{"compound": "HgICl", "space_group": "Pmm2", "method": "HSE06+D3", "ΔEf [eV atom⁻¹]": -0.54}
{"compound": "rubidium copper bromide RbCuBr₂", "space_group": "P4₂/m", "method": "r2SCAN+rVV10", "ΔEf [eV atom⁻¹]": -1.11}
{"compound": "Tc2FeP4", "space_group": "Cm", "method": "DFT-r2SCAN", "ΔEf [eV atom⁻¹]": -0.48}
{"compound": "strontium tin chloride SrSn₂Cl₆", "space_group": "P3", "method": "r2SCAN+rVV10", "ΔEf [eV atom⁻¹]": -1.76}
{"compound": "SrCa₂(O₂)₃", "space_group": "I4/mmm", "method": "DFT-r2SCAN", "ΔEf [eV atom⁻¹]": -2.05}
{"compound": "Rb₃Hg₄Ge₃F₁₉", "space_group": "C2/m", "method": "DFT-HSE06", "ΔEf [eV atom⁻¹]": -2.30}
{"compound": "LiAlSi2O6", "space_group": "P21", "method": "DFT-r2SCAN", "ΔEf [eV atom⁻¹]": -3.02, "experiment": "LiAlSi2O6 (α-spodumene, C2/c): formation enthalpy = -3055 kJ/mol"}
{"compound": "zirconium nitride Zr₄N₅", "space_group": "C2/m", "method": "r2SCAN+rVV10", "ΔEf [eV atom⁻¹]": -1.91}
{"compound": "SrTe3", "space_group": "Cmcm", "method": "r2SCAN+rVV10", "ΔEf [eV atom⁻¹]": -0.85}
{"compound": "BaSeS", "space_group": "Cc", "method": "r2SCAN+rVV10", "ΔEf [eV atom⁻¹]": -1.64}
{"compound": "antiperovskite Mn₃SnN", "space_group": "Pm3̄m", "method": "DFT-r2SCAN", "ΔEf [eV atom⁻¹]": -0.33}
{"compound": "potassium bismuth hafnium oxide KBiHf₂O₆", "space_group": "R3", "method": "DFT-r2SCAN", "ΔEf [eV atom⁻¹]": -2.88}
{"compound": "potassium yttrium indium telluride KY₂InTe₄", "space_group": "R3̄m", "method": "r2SCAN+rVV10", "ΔEf [eV atom⁻¹]": -1.40}
{"compound": "ordered Rb₀.₅Na₀.₅TaO₃", "space_group": "Pmm2", "method": "DFT-PBEsol", "ΔEf [eV atom⁻¹]": -2.67}
{"compound": "lithium cadmium gallium fluoride LiCdGaF₆", "space_group": "P3̄1c", "method": "DFT-r2SCAN", "ΔEf [eV atom⁻¹]": -2.81}
{"compound": "Tl3(BH4)Br2", "space_group": "P3m1", "method": "DFT-r2SCAN", "ΔEf [eV atom⁻¹]": -0.43}
{"compound": "potassium thallium lead oxide K₃TlPb₄O₆", "space_group": "R3", "method": "DFT-r2SCAN", "ΔEf [eV atom⁻¹]": -1.29}
{"compound": "thorium chloride ThCl₂", "space_group": "P3̄m1", "method": "r2SCAN+rVV10", "ΔEf [eV atom⁻¹]": -2.12}
{"compound": "TiOF₂", "space_group": "P6̄m2", "method": "DFT-r2SCAN", "ΔEf [eV atom⁻¹]": -3.53}
{"compound": "yttrium iridium silicide YIr₂Si₂", "space_group": "I4/mmm", "method": "DFT-r2SCAN", "ΔEf [eV atom⁻¹]": -1.18}
{"compound": "potassium zinc iodide KZnI", "space_group": "P4/nmm", "method": "DFT-HSE06", "ΔEf [eV atom⁻¹]": -0.64}
{"compound": "Ti2Nb2CN3", "space_group": "R-3m", "method": "DFT-r2SCAN", "ΔEf [eV atom⁻¹]": -1.41}
{"compound": "RaHCl", "space_group": "P4/nmm", "method": "DFT (LDA)", "ΔEf [eV atom⁻¹]": -1.70}
{"compound": "lead bromide PbBr₂", "space_group": "C2/m", "method": "r2SCAN+rVV10", "ΔEf [eV atom⁻¹]": -1.04, "experiment": "PbBr2 (Pnma): formation enthalpy = -278.7 kJ/mol, or -0.9628 eV/atom (standard enthalpy quoted from a thermochemical table)"}
{"compound": "cesium gold germanide CsAu₃Ge", "space_group": "P4mm", "method": "DFT-r2SCAN", "ΔEf [eV atom⁻¹]": -0.20}
{"compound": "Nb-Ir-Pt-Sn compound Nb₂IrPtSn₂", "space_group": "R3m", "method": "DFT (LDA)", "ΔEf [eV atom⁻¹]": -0.44}
{"compound": "ordered Cs₀.₂Rb₀.₆Na₀.₂H", "space_group": "P4/nmm", "method": "r2SCAN+rVV10", "ΔEf [eV atom⁻¹]": -0.28}
{"compound": "CaF2", "space_group": "Pnma", "method": "DFT-HSE06", "ΔEf [eV atom⁻¹]": -4.03, "experiment": "CaF2 (Fm-3m): formation enthalpy = -1220 kJ/mol (298 K)"}
{"compound": "radium niobium vanadium nitride RaNbVN₄", "space_group": "I4mm", "method": "DFT-r2SCAN", "ΔEf [eV atom⁻¹]": -1.11}
{"compound": "thallium gold zirconium telluride TlAuZrTe₃", "space_group": "Cmc2₁", "method": "DFT-r2SCAN", "ΔEf [eV atom⁻¹]": -0.65}
{"compound": "rubidium copper zinc iodide RbCuZnI₆", "space_group": "P2", "method": "r2SCAN+rVV10", "ΔEf [eV atom⁻¹]": -0.60}
{"compound": "potassium actinium niobium oxide KAcNb₂O₇", "space_group": "Cc", "method": "DFT-r2SCAN", "ΔEf [eV atom⁻¹]": -3.10}